Computed values

1. alpha-BiNbO4: GGA-PBEsol atomic volume 13.8 A^3/atom [observed: volume 13.83 Å³/atom (diffraction)]
2. cubic InAs (F-43m), under uniaxial strain of +2% in the [111] direction: GFN1-xTB (tight binding) lowest optical-branch frequency at the BZ center (negative for an imaginary mode) 223.9 cm^-1
3. Sn2ZrTiO6 (P4mm), at 4 GPa: HSE06 hybrid DFT (remark: doubtful: the step to a band edge, which was taken from another method's bands, may not hold here) computed energy gap 2.76 eV
4. Li2MnN2 (P-3m1), under uniaxial strain of +0.75% in the [1-100] direction: r2SCAN meta-GGA length of lattice vector a 3.016 Å, unit cell dimension c 5.287 Å, volumetric mass density 3.877 g/cm3, ⟨d_NN⟩ 1.946 Å, shortest Li nearest-neighbour distance 1.923 Å, longest Li–neighbour distance in the first coordination sphere 1.928 Å
5. ScAlO3 (R3m): GGA-PBE volumetric mass density 3.741 g/cm3, ⟨d_NN⟩ 1.928 Å, length of lattice vector a 3.231 Å, unit cell dimension c 17.67 Å, average Sc-site bond length (6 nearest neighbors) 2.138 Å [observed: ScAlO3 (perovskite, Pnma): density 4.28 g/cm³]
6. MgSc2S4 (Fd-3m), Fd-3m input geometry: GGA-PBEsol total (electronic + ionic) dielectric constant 15.7
7. Al (Fm-3m): GGA-PBEsol DOS within ~0.2 eV of E_F 0.408 states/eV per atom, avg. Fermi velocity v_F 14.43 10⁵ m/s, VRH shear modulus G 33.81 GPa, E_VRH 89.31 GPa, elastic stiffness coefficient c11 121.0 GPa, elastic stiffness coefficient c12 63.97 GPa [observed: shear modulus 26 GPa (typical value), Young's modulus 70.3 GPa (isotropic), C11 108 GPa (fcc), C12 60.9 GPa (fcc, single crystal)]
8. Zn3S2Te (I-4m2): WC lowest optical-branch frequency at the BZ center (negative for an imaginary mode) 51.61 cm^-1
9. Cu3Se2Te (P3m1): PET-OMAD-S (machine-learned potential) lowest optical-branch frequency at the BZ center (negative for an imaginary mode) -34.60 cm^-1
10. YbSi (Cmcm), under uniaxial strain of +1.6% in the [100] direction: MACE-MPA-0 (machine-learned potential) elastic strain energy 1.564 meV/atom, axial stress under uniaxial loading (tensile positive) 1.373 GPa
11. PbAs2S4 (Pnma), at 4 GPa: HSE06@PBE computed energy gap 1.11 eV
12. ordered In0.75Sc0.25N (Pm), cell parameters taken from In3AlN4: revPBE computed energy gap 0.94 eV
13. InLiO (P4_222), at 2 GPa: GGA-PBE length of lattice vector a 6.350 Å, unit cell dimension c 4.948 Å, volumetric mass density 4.586 g/cm3, ⟨d_NN⟩ 1.954 Å, shortest In nearest-neighbour distance 2.274 Å, longest In–neighbour distance in the first coordination sphere 2.274 Å
14. Co3Cu3Sb2 (P4mm): GGA-PBEsol maximum local spin moment 1.013 Bohr magnetons
15. Ta3NbWMo3 (Cmm2): GGA-PBE lowest optical-branch frequency at the BZ center (negative for an imaginary mode) 43.63 cm^-1
16. Ca4CBr4 (I4/mmm): r2SCAN meta-GGA computed direct band gap 0.539 eV